PbSb2O6-type CaSb2O6: calculated and measured properties

Lattice constant a: measured: 5.22 Å | calculated: HSE06 5.253 Å; r2SCAN 5.257 Å; PBE 5.316 Å; PBEsol 5.27 Å
Volume: measured: 13.27 Å³/atom (294 K, diffraction) | calculated: PBE+D3 14.1 Å³/atom; PET-OMAD-S (machine-learned potential) 13.42 Å³/atom; SevenNet-0 (machine-learned potential) 13.91 Å³/atom; AM05 13.53 Å³/atom; CHGNet 0.3.0 (machine-learned potential) 13.83 Å³/atom; PBE0 13.39 Å³/atom; r2SCAN+rVV10 13.2 Å³/atom; HSE06 13.4 Å³/atom; MACE-MPA-0 (machine-learned potential) 13.89 Å³/atom; PBEsol 13.43 Å³/atom; r2SCAN 13.38 Å³/atom; PBE 13.91 Å³/atom; LDA 13.23 Å³/atom; revTPSS 13.64 Å³/atom
Lattice constant c: measured: 5.01 Å; 5.022 Å (294 K, diffraction); 5.022 Å; 5.02 Å (PbSb2O6 type) | calculated: r2SCAN 5.031 Å; PBEsol 5.025 Å; PBE 5.114 Å; HSE06 5.072 Å